According to hybrid DFT (HSE06), Sr2STe (space group R-3m, rhombohedral) has a calculated E_g (direct) of 3.116 eV.

According to DFT-PBEsol, GeSi5 (space group Imm2, orthorhombic) has a calculated E_g (direct) of 0.916 eV.

At the DFT-PBEsol level, Cd3PbTe4 (space group Pmm2) shows a calculated E_g (direct) of 1.425 eV.

According to DD-RSH-CAM+SOC, SrAg2SiSSe3 (space group P1) has a calculated E_g (direct) of 1.982 eV.

In the lab, unstrained CaO (Fm-3m) shows a smallest direct gap of 7.08 eV (assigned to Γ though others put the least direct gap at X, at an unstated temperature). According to hybrid DFT (HSE06), lime (CaO) (under +1.5% shear between [110] and [001]) has a calculated E_g (direct) of 5.655 eV.

Measurements on unstrained BaNb2O6 (C2221) find a band gap of 3.77 eV (powder, diffuse reflectance). At the AM05 level, BaNb2O6 (space group C2/m) (on the lattice of SrNb2O6) shows a calculated E_g (direct) of 3.263 eV.

Experimentally, unstrained SiO2 (P42/mnm) has an optical gap of 8.75 eV (single crystal, 290 K, optical absorption threshold). At the hybrid DFT (HSE06) level, low cristobalite (silicon(IV) oxide) (under biaxial strain of +1% in the (110) plane) shows a calculated E_g (direct) of 7.353 eV, a strain energy of 0.433 meV/atom and an average in-plane stress (σ_xx + σ_yy)/2 (tensile > 0) of 0.454 GPa.

At the hybrid DFT (HSE06) level, Na2AlF5 (space group P4/mmm) shows a calculated E_g (direct) of 8.128 eV.